DFT results

Crystal; Space group; experiment; Functional; Atomic volume [Å³ per atom]
KNaTe; Pnma, No. 62; volume = 33.78 Å³/atom (diffraction); r2SCAN+rVV10; 33.2
N₄Ti₆Zn; Cmcm, No. 63; -; r²SCAN; 11.2